First-principles data

RS-DDH predicts that Mg₃BN₃ in P6₃/mmc, No. 194 ((112̄0)-plane biaxial strain: +1%, cell clamped out of plane) has a computed lowest direct bandgap of 3.217 eV. rev-vdW-DF2 predicts that 1T-HfSe2 in P-3m1 has a computed lowest direct bandgap of 1.445 eV. As measured, HfSe2 (P-3m1) has a smallest direct gap of 2.02 eV (1T, reflectivity). MN12-SX gives AlGa₃P₃As in Pm, No. 6 a computed lowest direct bandgap of 2.015 eV. LDA gives HfTa2WO10 in P4mm a computed lowest direct bandgap of 1.852 eV. HISS gives Al2Te3 in Imm2 a computed lowest direct bandgap of 2.003 eV. When Al2Te3 (hexagonal, P63mc) is measured, the band gap is 2.2 eV. DD-r2SCANH predicts that BeS in P4₂/mnm, No. 136 (under uniaxial strain of +0.5% in the [001] direction) has a computed lowest direct bandgap of 5.582 eV. HSE06+D3(BJ) predicts that As₄Te₄SeS in P2/m, No. 10 has a computed lowest direct bandgap of 0.738 eV and a direction-averaged hole mass m_h (harmonic mean) of 0.172 m_0. DSH+SOC gives Ba₂AuO₂Cl in R3̄m, No. 166 (+2% (112̄0) biaxial strain) a computed lowest direct bandgap of 5.046 eV. HSE predicts that InGa₃PAs₃ in Amm2, No. 38 has a computed lowest direct bandgap of 0.833 eV. HSE gives 3C-SiC (+0.5% (110) biaxial strain) a computed lowest direct bandgap of 5.647 eV. In experiments on unstrained SiC (3C, F-43m), the smallest direct gap is 5.8 eV (X5v-X1c critical point transition, assigned with band calculation, reflectivity). HISS predicts that ordered HgSe₀.₁₂₅Te₀.₈₇₅ in P4̄2m, No. 111 has a computed lowest direct bandgap of 0.225 eV. r²SCAN gives CsKS in R3̄m, No. 166 a computed lowest direct bandgap of 2.694 eV.